Computed values

crystal & symmetry & system & observed & functional & result \\
\hline
Al$_4$SnO$_8$ & C2/m & - & - & PBEsol+D3 & CBM effective mass 0.41 m₀ \\
Rb$_4$Na$_2$AsP & P-6m2 & using the K$_4$Na$_2$AsP cell parameters & - & HSE & frequency of the lowest Γ-point optical mode (negative values denote imaginary frequencies) 53.12 cm⁻¹ \\
A15 Cr$_3$Si & - & (111) biaxial strain, ε = -2% & unstrained Cr3Si (Pm-3n): volume 11.81 Å³/atom (diffraction) & r2SCAN+rVV10 & V/N 10.9 Å^3/atom \\
anti-K2NiF4-type Ca$_4$Bi$_2$O & - & under +1.5% shear between [100] and [001] & - & EV93 & calculated band gap E$_g$ 0.86 eV \\